1. BaCrP2O7 (P-1): r2SCAN+U mean atomic volume 13.3 Å³/atom; vs measured: volume = 13.11 Å³/atom (diffraction)
2. SrHo2Te3 (P-3m1): DFT (r2SCAN) shear modulus 23 GPa, modulus of elasticity in tension 59 GPa
3. TlSe (I4/mmm): DFT (r2SCAN) E_f -0.34 eV per atom; vs measured: TlSe (α, I4/mcm): formation enthalpy = -61 kJ/mol (298.15 K, electrochemical cell)
4. Sr3UO6 (P21/c): hybrid DFT (HSE06) theoretical smallest valence-to-conduction band separation at the same k-point 4.17 eV, bandgap calculated with spin–orbit coupling (SOC) 3.81 eV
5. PrCa2As2Br (P-3m1), temperature: 300: Boltzmann equation in PET-OMat, on a structure that the potential relaxed and DFT didn't mean LTC at 300 K (phonon Boltzmann equation, machine-learned force field) 1.25 W/(m·K), lattice thermal conductivity (LTC) along the highest-LTC direction, MLFF-based BTE, 300 K 1.61 W/(m·K), lowest directional lattice thermal conductivity at 300 K from the Boltzmann transport equation with a machine-learning interatomic potential 0.55 W/(m·K), max-to-min anisotropy ratio of the phonon thermal conductivity at 300 K from BTE calculations with a machine-learned force field 2.95, average isotopically pure lattice thermal conductivity at 300 K (BTE, machine-learning potential) 1.26 W/(m·K), average phonon broadening relative to mode frequency at 300 K from the BTE with a machine-learning force field 3.58 %
6. Ta8BaO12 (R-3), start: r²SCAN: G0W0@r2SCAN Z(E_F) from r2SCAN-based G0W0 0.64, G0W0 band narrowing at the Fermi level (r2SCAN starting point) -2 %, occupied bandwidth from G₀W₀ on top of r²SCAN 3.14 eV
7. LaY3Rh3PtSbTe3 (Amm2), (120) surface: r2SCAN+rVV10 (remark: may be polar) surface energy 1.22 J/m2
8. PtSe (Pm-3m): DFT (r2SCAN) magnetic moment 0.00 μB per atom
9. Sn2Mn2Tl3CsTe8 (P222): r2SCAN+rVV10 mean atomic volume 33.5 Å³/atom
10. BiNiLa (F-43m), temperature: 300: DFT (r2SCAN) κ_L along c at 300 K (r2SCAN-BTE) 3.40 W/(m·K)
11. Pd2Ba2CsSi15 (Imma): DFT (r2SCAN) bulk modulus B_0 76 GPa
12. V4LaCa3O12 (Im-3): DFT (r2SCAN) maximum local magnetic moment 0.90 μB, saturation magnetization 0.00 T, modulus of the electron spin polarization P(E_F) 0.00 %, energy gain of the FM state over the most stable alternative spin configuration -17 meV per magnetic atom